[HSEsol] cubic BiK3, Vac_Bi[0] defect, 32-atom host supercell: net spin moment of the cell = 1 μB, largest spin moment on one atom = 0.071 μB
[r²SCAN] Mg3Pd2PtY3 [P-62m, #189]: volume = 22 Å³/atom
[PBEsol+D3] CsBr3 [Pnma], (010) surface, 16.4 Å film (remark: doubtful: it includes the strain energy of another functional's geometry): surface energy = 0.2 J/m2
[r²SCAN] B20 NiSi [P213, #198], Zn_Si defect, 1/16 substitution: lattice constant a = 4.464 Å, mean distance from the doped site to its 7 nearest neighbours = 2.481 Å, change in volume per atom = -0.044 %
[PET-MAD-S 1.6 (machine-learned potential)] AsCaCdNZn [P21/m, #11]: volume = 18 Å³/atom
[r²SCAN] In8P3Sb5 [R3m, #160], Vac_P[0] defect (site 2 of 3), 48-atom host supercell, chemical potentials taken from the elemental phases (remark: doubtful): formation energy = 2.3 eV
[HSE] HfAlC2 [P4/mmm], Sn substituting for Al, 1 in 8: density of states within about 0.4 eV of the Fermi level = 0.429 states/eV per atom
[r²SCAN] Hf5ZrN4O6 [Cm], F substituting for O (site 2 of 6), 8.33% F: lattice constant a = 10.48 Å, lattice constant b = 4.073 Å, lattice constant c = 10.57 Å, mean distance from the doped site to its 3 nearest neighbours = 2.263 Å, change in volume per atom = 0.698 %
[rMS-RPBEl] black P2Zn, Cu_Zn defect (site 1 of 2), 1/8 substitution (remark: doubtful: it includes the strain energy of another functional's geometry): substitution energy = 0.5 eV
[GGA-PBEsol] Ba2LuBiO6 [C2/m], neutral O vacancy (4-fold site), 30-atom cell, from the pure elements: formation energy = 2.6 eV
[HSE06+D3(BJ)] S7TeVW3 [P3m1, #156], Va_W[0] defect (site 3 of 3), 36-atom host supercell, chemical potentials taken from the elemental phases (remark: doubtful: it includes the strain energy of another functional's geometry): formation energy = 6.6 eV
[r²SCAN] YCo2Zn [R3m], neutral Zn-on-Co antisite (site 1 of 2), 32-atom cell: mean outward shift of the defect site's first shell of neighbours = 0.025 Å, largest shift of a host atom = 0.093 Å
[GGA-PBEsol] (110)-oriented BPSi2 surface [I-42d, #122], slab thickness = 15.8 Å: work function = 4.8 eV
[r²SCAN] fergusonite NbO4Y, Gd_Y defect, 1/4 substitution: net spin moment of the cell = 7 μB, largest spin moment on one atom = 6.751 μB
[r²SCAN] Hf2TiMoN2 [Amm2], (010) surface, 14.9 Å film: mean distance to the nearest neighbour = 2.117 Å, distance between the film's outermost nuclei = 13.94 Å, shortest distance between two atoms = 2.054 Å
[HSE06+D3] In2Po5 [C2/m, #12]: lattice constant a = 13.86 Å, lattice constant b = 4.468 Å, lattice constant c = 10.19 Å, density = 8.106 g/cm³, mean distance to the nearest neighbour = 2.913 Å, β of the conventional cell = 124.2 °
[TPSSh] tetradymite-type Sb2SeTe2, As_Sb defect, x_As = 12.5% (remark: doubtful: differences from other cells or methods may come from unequal k-meshes, smearings or other settings): calculated widest gap near the Fermi level = 0.416 eV, calculated gap between filled and empty levels = 0.416 eV; vs measured: undoped Sb2SeTe2 (R-3m): band gap = 0.34 eV (296 K, optical transmission)
[r²SCAN] CRh3Sc [Pm-3m, #221], Ti_Sc defect, 1/8 substitution (remark: doubtful): substitution energy = 1.4 eV
[r²SCAN] Cs2Te3 [Cmc21], (110) surface, 6.9 Å film: electron affinity = 2.7 eV
[GGA-PBEsol] Mn4MoTi [F-43m, #216], Ti_Mo[0] defect, 24-atom host supercell: density of states within about 0.4 eV of the Fermi level = 1.434 states/eV per atom
[PBE0] Ge7Si [Amm2, #38] (remark: doubtful: it includes the strain energy of another functional's geometry): energy of mixing from Si and Ge in the I4/mmm structure = 8.230 meV/atom
[GGA-PBEsol] NiPV [P-62m, #189], Va_V[0] defect, 27-atom host supercell: density of states within about 0.4 eV of the Fermi level = 0.847 states/eV per atom
[r2SCAN+SOC] Mg4IrNiIn2 [P-6m2], Cd substituting for Mg (next to 3 In, 3 Ir, 4 Mg and 1 Ni), 1 in 16: density of states within about 0.4 eV of the Fermi level = 0.447 states/eV per atom
[optPBE-vdW] delta-Sb2Te, Se_Te defect (3-fold site), x_Se = 16.7% (remark: doubtful): density of states within about 0.4 eV of the Fermi level = 0.172 states/eV per atom